Calculated properties

[rev-vdW-DF2] ordered HfMoSe0.5Te3.5 (Pm): density of states within about 0.4 eV of the Fermi level = 0.360 states/eV per atom
[PBE+D3(BJ)] TiSSe (P3m1), 2D sheet, 1 layer: cleavage energy = 0.53 J/m2
[SevenNet-0 (machine-learned potential)] ordered Sc0.25In0.5Ga0.25N (P3m1), Ga_Sc×, 32-atom cell, from the pure elements: formation energy = 2.63 eV
[PBE+D3] CaMgS2 (R-3m), (10-10) surface, 6.7 Å film: ionization potential = 5.09 eV
[PBEsol] Ir2Ni, film, in (0001) orientation,, about 13 Å thick ({111} on the underlying cubic axes): density of states within about 0.2 eV of the Fermi level = 1.448 states/eV per atom, spin polarisation near the Fermi level = -14.02 %, largest spin moment on one atom = 0.441 μB
[GFN1-xTB (tight binding)] rock-salt lead selenide (Fm-3m): volume = 26.0 Å³/atom [experimental value: volume 28.71 Å³/atom (diffraction)]
[PBE] ordered ZnTe0.25Se0.75 (P-43m): formation energy = -0.63 eV/atom
[LDA] Al3AsSb2 (Imm2): bulk modulus = 62 GPa
[PET-MAD-S 1.6+D3(BJ) (machine-learned potential)] ordered Sb2Se1.5Te1.5 (Pmn2_1), 2D sheet, 1 layer: cleavage energy = 0.45 J/m2
[PBEsol] indium bismuthide (InBi) (P4/nmm), (100) surface plane, 12.4 Å film: work function = 4.03 eV
[PBE] ordered Ga0.5Al0.5Sb0.75As0.25 (Fmm2) (remark: doubtful: the gap is so narrow that the bands may be inverted): electron effective mass = 0.11 m_e
[WC] L10 CuNi (P4/mmm) (remark: doubtful: it includes the strain energy of another functional's geometry): energy of mixing from Ni and Cu in the Fm-3m structure = 48.25 meV/atom